compound; symmetry; system; experiment; method; remark; result
BeZn3O4; I-42m; -; -; hybrid DFT (HSE06); without LO-TO splitting; top zone-centre optical mode 667 cm-1
In₄Te₃ (tetraindium tritelluride); R3̄m; -; In4Te3 (Pnnm): formation enthalpy -235.5 kJ/mol (powder, 298.15 K, bomb calorimetry of the reaction with Te to InTe); DFT-PBEsol; -; ΔE_f -0.25 eV atom⁻¹
BiN₂F₅; Immm; applied [010]–[100] shear of +3.6%; -; rVV10; -; "energy difference ΔE with respect to the unstrained lattice 0.519 meV atom⁻¹; σ_shear 0.270 GPa"
Ru₂CuAl₃; P3m1; -; -; DFT (r2SCAN); -; theoretical band-gap energy 0.00 eV
Lu₄C₂SSe; P6̄m2; -; -; PET-OMAD-S (machine-learned potential); -; "shear modulus (VRH average) 68.61 GPa; Hill-averaged Young's modulus 167.6 GPa; C11 178.8 GPa; C12 38.49 GPa; C13 69.73 GPa; C33 195.5 GPa"
Heusler HfPd₂Sn; Fm3̄m; -; -; WC; -; cell volume per atom 17.4 A^3/atom
Ti₄TaV₃C₄; R3m; -; -; AM05; doubtful: it includes the strain energy of another functional's geometry; ΔE_f -0.54 eV atom⁻¹
Nb₃V; Cmcm; -; -; MACE-MPA-0 (machine-learned potential); without LO-TO splitting; top zone-centre optical mode 218 cm-1
HgZnSn₂As₄; I4̄; -; -; DFT-PBEsol; -; ΔE_f -0.07 eV atom⁻¹
Y₃Zn₂In; P4/mmm; -; -; DFT-PBEsol; -; "C33 90.32 GPa; C44 54.75 GPa; VRH Poisson's ratio 0.273; v_L (polycrystal) 4.289 km s⁻¹; polycrystalline transverse sound velocity 2.397 km s⁻¹; Debye temperature (elastic) 279.1 K"
HgMnSeTe; P3m1; -; -; hybrid DFT (HSE06); not the ground state; highest spin magnetic moment among all atomic sites 4.578 μ_B
MgPd₅Te; P4/mmm; -; -; vdW-DF-cx; -; electronic density of states near the Fermi level (within about 0.2 eV) 0.285 states/eV per atom
Rb₂BaCd₂O₄; C2/m; -; -; DFT (r2SCAN); doubtful; harmonic mean of the directional hole effective masses 2.133 m₀
TlBiSe2; R3m; -; -; DFT-PBEsol; without LO-TO splitting; top zone-centre optical mode 149 cm-1
CaHfPt₂Sn; I4̄m2; -; -; r2SCAN+SOC; -; theoretical band-gap energy 0.00 eV
AgIn4; C2/m; -; -; hybrid DFT (HSE06); -; min. optical phonon freq. at Γ (imag. as negative) 33.92 cm-1
SnSi₉; Imm2; -; -; DFT-PBEsol; -; ΔE_f 0.05 eV atom⁻¹
epsilon-Ag₃Sn; -; -; volume 18.49 Å³/atom (diffraction); hybrid DFT (HSE06); -; cell volume per atom 19.1 A^3/atom
Mg₃ZnSi₂O₈; R3̄m; lattice parameters set to Mg₃ZnGe₂O₈ values; -; DFT (r2SCAN); -; theoretical minimum direct energy gap 4.019 eV
GaAl₅N₅P; P3m1; (0001)-plane biaxial strain: +3%, cell clamped out of plane; -; hybrid DFT (HSE06); -; electronic density of states near the Fermi level (within about 0.4 eV) 0.024 states/eV per atom
ScGe₂InSeS₄; Cm; -; -; M05; -; theoretical minimum direct energy gap 2.349 eV
LaPdGe₂Si; I4mm; -; -; DFT (LDA); -; cell volume per atom 18.7 A^3/atom
Si₅C₃; R3m; -2% [0001] uniaxial strain; -; hybrid DFT (HSE06); -; "electronic density of states near the Fermi level (within about 0.2 eV) 0.127 states/eV per atom; energy difference ΔE with respect to the unstrained lattice 6.967 meV atom⁻¹; axial stress under uniaxial loading (tensile positive) -7.386 GPa"
L10 AuPd; P4/mmm; -; -; DFT-PBEsol; -; "electronic density of states near the Fermi level (within about 0.4 eV) 0.780 states/eV per atom; orientationally averaged unscreened plasma frequency 6.659 eV; intraband plasma frequency ω_p (E ∥ ab) 6.651 eV; bare c-axis plasma frequency ω_p,c 6.674 eV; ⟨ρλ⟩ (orientational average) 8.422 10⁻¹⁶ Ω m²; (ρλ)_ab 8.374 10⁻¹⁶ Ω m²"
Ni₂GeO₆; C2/m; -; -; r2SCAN+rVV10; -; average distance from the Ni site to its 6 nearest neighbors 1.864 Å
Y2PdAg; Amm2; -; -; DFT (r2SCAN); -; ΔE_f -0.63 eV atom⁻¹
Ta₃Ti₂; I4/mmm; -; -; DFT-PBEsol; -; min. optical phonon freq. at Γ (imag. as negative) 67.21 cm-1
CaAuLi; Imm2; -; -; LAK; doubtful: it includes the strain energy of another functional's geometry; ΔE_f -0.56 eV atom⁻¹
CaTiO3; Imma; -; "CaTiO3 (Pnma): electronic permittivity 5.7 (single crystal, infrared reflectivity fit); CaTiO3 (perovskite, Pnma): refractive index 2.38 (at 589 nm, mean index)"; DFT (r2SCAN); -; "average electronic part of the relative permittivity 5.630; long-wavelength refractive index n_∞ averaged over polarisation directions 2.373"
SrLa₂CSn; P4/mmm; -; -; HISS; -; cell volume per atom 29.0 A^3/atom
Ca₆Si₂SO; C2/m; -; -; DFT (LDA); -; bulk modulus K 57 GPa
Li₅NBr₂; Immm; -; -; hybrid DFT (HSE06); -; theoretical minimum direct energy gap 3.534 eV